Calculated properties

Crystal, Space group, System, Functional, Result, experiment
Co4Pt3Mn2, C2/m, -, DFT-PBEsol, a-axis length 11.04 angstrom; b lattice parameter 3.647 angstrom; c-axis length 5.913 angstrom; ρ 13.68 g/cm³; nearest-neighbor distance averaged over all atoms 2.513 angstrom; conventional-cell β 108.4 degrees, -
Sc4SbS2, Cmcm, (001)-plane biaxial strain: -4.5%, DFT-r2SCAN, a-axis length 3.640 angstrom; b lattice parameter 11.59 angstrom; c-axis length 12.93 angstrom; ρ 4.454 g/cm³; nearest-neighbor distance averaged over all atoms 2.558 angstrom; d_min(Sb–first shell) 2.846 angstrom, -
Ag6GeSO8, I41/amd, -, DFT-r2SCAN, a-axis length 6.978 angstrom; c-axis length 18.28 angstrom; ρ 6.564 g/cm³; nearest-neighbor distance averaged over all atoms 1.861 angstrom; d_min(S–first shell) 1.482 angstrom; largest S–ligand distance in the first coordination shell 1.482 angstrom, "a = 7.149, c = 18.063 Å (diffraction)"
Nb3Al, P4/mmm, -, DFT-r2SCAN, a-axis length 3.394 angstrom; c-axis length 6.048 angstrom; ρ 7.288 g/cm³; nearest-neighbor distance averaged over all atoms 2.832 angstrom; d_min(Nb–first shell) 2.827 angstrom; largest Nb–ligand distance in the first coordination shell 3.394 angstrom, Nb3Al (Pm-3n): density = 7.29 g/cm³
Ru5Pt2Si2Ge2, P3m1, pressure: 20 GPa, DFT-r2SCAN, a-axis length 4.036 angstrom; c-axis length 10.59 angstrom; ρ 12.20 g/cm³; nearest-neighbor distance averaged over all atoms 2.446 angstrom; d_min(Pt–first shell) 2.508 angstrom; largest Pt–ligand distance in the first coordination shell 2.938 angstrom, -
Zr2Fe8SiGe3, Amm2, AFM stacking of FM (100) layers, DFT-r2SCAN, a-axis length 3.983 angstrom; b lattice parameter 9.809 angstrom; c-axis length 9.852 angstrom; ρ 7.551 g/cm³; nearest-neighbor distance averaged over all atoms 2.460 angstrom, -
W3Se4STe, Cm, pressure: 1 GPa, r²SCAN+D3(BJ), a-axis length 13.14 angstrom; b lattice parameter 3.309 angstrom; c-axis length 10.19 angstrom; ρ 9.223 g/cm³; nearest-neighbor distance averaged over all atoms 2.503 angstrom; d_min(Te–first shell) 2.708 angstrom, -
ordered Cd0.8Zn0.2S, I-4m2, (001)-plane biaxial strain: -2.4%, DFT-r2SCAN, a-axis length 3.974 angstrom; c-axis length 30.12 angstrom; ρ 4.714 g/cm³; nearest-neighbor distance averaged over all atoms 2.477 angstrom; d_min(S–first shell) 2.357 angstrom; largest S–ligand distance in the first coordination shell 2.532 angstrom, -